Calculated properties

Formula & Space group & Case & Functional & Bulk elastic modulus [GPa] & experimental value \\
\hline
cubic aluminum antimonide & - & +0.5% biaxial strain in the (001) plane & PBEsol & 53 & unstrained AlSb (F-43m): bulk modulus 58.2 GPa \\
cubic ordered Al0.75In0.25 & Pm-3m & - & PET-OMAD-S (machine-learned potential) & 65 & - \\
cubic strontium fluoride & Fm-3m & - & PBEsol & 73 & bulk modulus 69.87 GPa (fluorite, 300 K, adiabatic, ultrasonic pulse) \\
Ba2CuO2Br & R-3m & - & PET-OMAD-S (machine-learned potential) & 43 & - \\